DFT results

| Compound | Symmetry | Case | lab value | Method | Remark | Result |
|---|---|---|---|---|---|---|
| CsCo2As2 | I4/mmm | Ni substituting for Co, 1 in 10 | - | DFT (PBEsol) | - | substitution energy 0.26 eV |
| HfSe2 | P2_1/c | (001) surface plane, 6.5-Å-thick slab | - | DFT (PBEsol) | - | mean distance to the nearest neighbour 2.527 Å; distance between the film's outermost nuclei 5.710 Å; shortest distance between two atoms 2.404 Å |
| In2GaSb3 | Imm2 | (100) surface plane, 6.8-Å-thick slab | - | DFT (PBEsol) | doubtful: the gap is so narrow that the bands may be crossed or inverted | computed band gap 0.08 eV |
| 3R-MoS2 | R3m | - | MoS2 (2H, P63/mmc): hole mass 0.8 m_e (in the basal plane, 20 K, ARPES) | DFT (PBEsol) | - | hole mass (harmonic mean over directions) 0.740 m_e |
| Heusler LaCu2In | - | (110) surface plane, 9.6-Å-thick slab | - | PBE+D4 | doubtful: it includes the strain energy of another functional's geometry | surface energy 1.29 J/m² |
| Li5TiP3 | P-1 | - | - | DFT (PBEsol) | - | computed widest gap near the Fermi level 0.639 eV; computed gap between filled and empty levels 0.639 eV |
| Mo | - | (110) surface plane, 17.9-Å-thick slab | - | DFT (PBE) | - | density of states within about 0.2 eV of the Fermi level 0.780 states/eV per atom |
| Ti6CN5 | Cmmm | neutral Ti vacancy (VTi) (site 4 of 4), periodic cell with 24 atoms | - | DFT (r2SCAN) | - | density of states within about 0.4 eV of the Fermi level 0.289 states/eV per atom |
| SbGaSe2Te | R3m | 2D slab, thickness of 3 layers | - | r2SCAN+D3(BJ) | - | density of states at the Fermi level 0.119 states/eV per atom |
| CuAu-type NaBi | - | neutral Bi self-interstitial (Bi_i), supercell of 32 atoms, under bismuth-rich conditions | - | r2SCAN+D3(BJ) | doubtful: it includes the strain energy of another functional's geometry | defect formation energy 2.01 eV |
| Co2NiSi6 | P-3m1 | Zn substituting for Ni, 1 in 4 | - | DFT (PBE) | doubtful: it includes the strain energy of another functional's geometry | substitution energy 2.69 eV |
| perovskite RbMnF3 | Pm-3m | - | - | DFT (r2SCAN) | not the ground state | net moment 1.00 μB per atom |
| Sc3InAl2N6 | P3m1 | neutral Sc vacancy (VSc) (site 3 of 3), periodic cell with 48 atoms | - | DFT (PBE) | doubtful: the moment doesn't fit the electron count, so bands are partly filled on this k-mesh | net spin moment of the cell 1.185 μB; largest spin moment on one atom 0.216 μB |
| Ga3AsSb2 | I-4m2 | neutral Ga vacancy (VGa) (next to 4 Sb), vs. pure elements, 30 atoms/cell | - | PET-OMat-S (machine-learned potential) | - | defect formation energy 1.81 eV |
| NbSe2 | P6_3/mmc | - | volume 21.44 Å³/atom (diffraction) | PBE+D3(BJ) | - | volume 21.2 Å³ per atom |
| ordered Ca3Si0.25Ge0.75O | Pmm2 | - | - | PBE+D3(BJ) | - | energy of formation -1.60 eV per atom |